Calculated properties

HISS gives Mn_Fe in L12 Fe3Pt (1 of 24 replaced) (remark: doubtful: the cell isn't fully relaxed) a DOS near E_F (about ±0.4 eV) of 0.311 states/eV per atom, a DOS spin polarization near E_F of -39.09 %, a net spin magnetization integrated over the cell of 80.13 μ_B and a max. atomic spin moment m_s of 4.302 μ_B.
WC gives O_F (4-fold site) in tetragonal Rb2KMnF6 in I4/m (1 of 18 replaced) a calculated energy gap between occupied and unoccupied states of 0.482 eV.
DFT-LDA gives Ir_Si^0 (next to 3 Ir) in monoclinic Ca3Ir2Si4 in C2/m (vs. pure elements, 27 atoms/cell) (remark: doubtful: it includes the strain energy of another functional's geometry) a formation enthalpy of 2.22 eV.
N12 gives Sn_Bi in monoclinic Bi2Sb2SeTe5 in C2/m (1 of 6 replaced) a calculated energy gap between occupied and unoccupied states of 0.000 eV.
r2SCAN meta-GGA gives Br_Te (next to 3 Bi) in a sheet of BiSbSeTe2 (dopant: Br, 25%) a thickness excluding van der Waals radii of 6.928 Å, an average nearest-neighbor distance at the 3-coordinate dopant site of 3.066 Å and a ΔA_atom/A_atom of 4.432 %.
r2SCAN+D3(BJ)-ATM gives the (10-10) surface plane of trigonal Ca6Sn2O in P-3m1 (11.9 Å thick) a surface energy per unit area of 0.96 J/m^2.
rev-vdW-DF2 gives monoclinic GaAlN2 in Cm (remark: doubtful: it includes the strain energy of another functional's geometry) an E_f of -1.10 eV atom⁻¹.
SevenNet-0 (machine-learned potential) gives orthorhombic Co2C in Pnnm an average volume per atom of 9.1 A^3/atom. In the lab, it shows a volume of 9.38 Å³/atom (diffraction).
DFT (PBEsol) gives a neutral Sb vacancy in Zr5Sb3S in P-31m (54-atom cell, from the pure elements) a formation enthalpy of 3.42 eV.
r2SCAN meta-GGA predicts that Au_Mo in β-MoSi2 in P6222 (1 of 9 replaced) has a calculated energy gap between occupied and unoccupied states of 0.000 eV.
HSE06 hybrid DFT predicts that the (100) surface plane of tetragonal FePt4Ni3 in I4/mmm (5.7 Å thick) has a vacuum work function of 4.79 eV.
r2SCAN meta-GGA gives V_Co^0 (site 1 of 4) in hexagonal Hf2Co12P7 in P-6 (42-atom supercell) an average outward relaxation of the first-neighbor shell around the defect of -0.057 Å and a maximum change in position of a host atom of 0.138 Å.
r2SCAN meta-GGA predicts that the (100) surface plane of orthorhombic U3O8 in Cmmm (3.5 Å thick) (remark: doubtful: the cell isn't fully relaxed) has a max. atomic spin moment m_s of 0.862 μ_B.
r2SCAN meta-GGA predicts that Y substituting for Ca in orthorhombic CaTiO3 in Pnma (1 in 8) has a substitution energy of -1.03 eV.
r2SCAN+D3(BJ) predicts that V_Ga^0 (site 7 of 8) in a sheet of Ga4Te2SeS (32-atom supercell) (remark: doubtful) has a vacuum work function of 5.67 eV.
LDA+SOC gives Se_Sn^0 (next to 4 S and 2 Se) in monoclinic PbSnSSe in P2/m (vs. pure elements, 32 atoms/cell) (remark: doubtful: it includes the strain energy of another functional's geometry) a formation enthalpy of 2.32 eV.